Computed values

corundum-type In2O3 in R-3c, +1.2% biaxial strain in the (0001) plane by GGA-PBE -> ε$_{zz}$ (z normal to the (0001) plane) -1.175 %
NaAg4Sb2 in R-3m, -1.5% uniaxial strain along [1-100] by GGA-PBEsol -> average strain perpendicular to the loading direction 0.750 %
V2AlC MAX phase in P63/mmc by GGA-PBE -> near-Fermi-level density of states (DOS, window half-width ≈ 0.2 eV) 0.577 states/eV per atom
beta-silicon nitride, (0001) biaxial strain, ε = +1.5% by GFN1-xTB (tight binding) -> electron effective mass m* 1.23 mₑ [expt.: Si3N4 (amorphous): electron mass 0.5 m_e (film, approximate value)]
Pb$_{2}$SiN$_{2}$Cl$_{2}$ in C2/m, external pressure of 2 GPa by revPBE -> volume per atom 22.0 Å^3/atom
IrIn$_{3}$ in P4$_{2}$/mnm by GGA-PBE -> calculated E$_{g}$ 0.00 eV [expt.: band gap 0 eV (metallic, no gap)]
NaRuO2 in R-3m by GGA-PBE (remark: without LO-TO splitting) -> top zone-centre optical mode 484 cm⁻¹
TiMoSSe$_{3}$ in P3m1 by DFT-LDA (remark: doubtful: it includes the strain energy of another functional's geometry) -> enthalpy of formation -0.93 eV/atom
Mn$_{3}$ZnTe$_{4}$ in P-43m by PET-OMat-S (machine-learned potential) -> volume per atom 31.6 Å^3/atom
ordered Sc$_{0.8}$In$_{0.2}$N in C2/m by r2SCANh -> calculated E$_{g}$ (direct) 2.350 eV
Y$_{2}$Mg$_{3}$Ag$_{5}$ in Amm2 by PET-MAD-S 1.6 (machine-learned potential) (remark: without LO-TO splitting) -> top zone-centre optical mode 298 cm⁻¹
cubic BTO, +4.5% axial strain in the [001] direction by GGA-PBEsol -> electron effective mass m* 0.58 mₑ [expt.: BaTiO3 (P4mm): electron mass 6.5 m_e (n-type)]
ordered SnGe$_{0.5}$Si$_{1.5}$N$_{4}$ in Pm, (001) biaxial strain, ε = +2.25% by GGA-PBEsol -> longest Ge bond length in the first coordination shell 1.836 angstrom
ordered Zr$_{0.25}$Hf$_{0.75}$Si in Cmc2$_{1}$, Cmc21 ordering, 40% unlike pairs by GGA-PBEsol -> volume per atom 16.8 Å^3/atom
CuInO2 in P-6m2 by GGA-PBEsol (remark: doubtful) -> near-Fermi-level density of states (DOS, window half-width ≈ 0.2 eV) 0.468 states/eV per atom
Sc$_{2}$BN$_{3}$ in P-3m1 by DFT-LDA (remark: without LO-TO splitting) -> top zone-centre optical mode 762 cm⁻¹